Calculated properties

1. Ba2SrCa in F-43m: DFT (r2SCAN) atomic volume 56.2 Å^3/atom
2. rock-salt BeO: WC atomic volume 6.0 Å^3/atom; vs expt.: BeO (P63mc): volume = 6.90 Å³/atom (diffraction)
3. MgScTa in I4mm: DFT (r2SCAN) atomic volume 20.9 Å^3/atom
4. Sr$_2$SH$_2$ in I4/mmm: MS2 atomic volume 19.0 Å^3/atom
5. Co$_3$Si in P6$_3$/mmc: hybrid DFT (HSE06) atomic volume 10.0 Å^3/atom
6. ZnSnO$_3$ in Amm2: MS1 atomic volume 17.0 Å^3/atom
7. YZnAs in P$\bar{6}$m2: optB88-vdW atomic volume 20.5 Å^3/atom
8. K$_4$Au$_4$SeS$_3$ in Pm: PET-MAD-S 1.6 (machine-learned potential) atomic volume 31.8 Å^3/atom
9. AlBP$_2$ in Pmc2$_1$: DFT (PBEsol) atomic volume 15.7 Å^3/atom
10. LuSi$_2$NbO$_8$ in I$\bar{4}$m2: DFT-LDA atomic volume 10.6 Å^3/atom
11. PdSi in P4/nmm: PET-OMat-S (machine-learned potential) atomic volume 14.4 Å^3/atom; vs expt.: PdSi (Pnma): volume = 14.65 Å³/atom (diffraction)
12. rock-salt GaTe in Fm$\bar{3}$m: optB88-vdW atomic volume 26.1 Å^3/atom; vs expt.: GaTe (C2/m): volume = 29.94 Å³/atom (diffraction)
13. MnPt$_5$ in Cmmm, biaxially strained by +1% in the (010) plane: DFT (r2SCAN) atomic volume 15.2 Å^3/atom
14. Zr4Fe4AlGa in C2/m: hybrid DFT (HSE06) atomic volume 15.9 Å^3/atom
15. Pt$_3$In in I4/mmm: DFT (PBEsol) atomic volume 16.0 Å^3/atom; vs expt.: Pt3In (Pm-3m): volume = 15.86 Å³/atom (diffraction)
16. MgAg$_2$GeS$_4$ in I$\bar{4}$: PET-MAD-S 1.6 (machine-learned potential) atomic volume 22.4 Å^3/atom